Calculated properties

formula; space group; theory; remark; result; experiment
cation-ordered orthorhombic ZnTiN₂(2 1 0) surface; -; r2SCAN meta-GGA; may be polar; surface energy 1.86 J/m2; -
monoclinic ScZr₄N₅; C2/m, no. 12; r2SCAN meta-GGA; -; magnetic moment 0.00 μB/atom; -
MoI3; P63/mcm; r²SCAN+U+rVV10; -; "largest atomic moment 2.47 μB; magnetisation 0.00 T; lead of parallel spins over the best other order -92 meV per magnetic atom"; -
monoclinic CrP₂O₇; P2₁, no. 4; r²SCAN+U; -; "largest atomic moment 1.76 μB; magnetisation 0.19 T; lead of parallel spins over the best other order 4 meV per magnetic atom"; -
KReO4; I41/a; r²SCAN+rVV10; -; volume 16.3 Å³/atom; volume = 16.92 Å³/atom (diffraction)
tetragonal TlPb₄Se₅; I4/mmm, no. 139; r2SCAN meta-GGA; -; formation energy -0.60 eV/atom; -
orthorhombic Sr₂Ag₅Zn₅; Pmmm, no. 47; r2SCAN meta-GGA; -; "London penetration depth without defects in r2SCAN, with any correction for spin-orbit coupling 39 nm; coherence length without defects in r2SCAN, with any correction for spin-orbit coupling 1060 nm; product of λ and the phonons' mean square energy in r2SCAN, with any correction for spin-orbit coupling 62 meV²; logarithmic mean energy of the phonons that couple in r2SCAN, with any correction for spin-orbit coupling 9.7 meV"; -
orthorhombic BaPd₂Bi(1 0 1) surface; Pnma, no. 62; r2SCAN meta-GGA; -; work function 2.75 eV; -
monoclinic Ti₃Nb₂C₄; C2/m, no. 12; r2SCAN meta-GGA; -; formation energy -0.86 eV/atom; -
tetragonal Zr₂WSi₂(2 0 1) surface; P4/mbm, no. 127; r2SCAN meta-GGA; -; surface energy 2.24 J/m2; -
orthorhombic BaTm₂NiO₅; Immm, no. 71; r²SCAN+U; -; bulk modulus 154 GPa; -
Hf2CBi; P63/mmc; r2SCAN meta-GGA; -; magnetic moment 0.00 μB/atom; -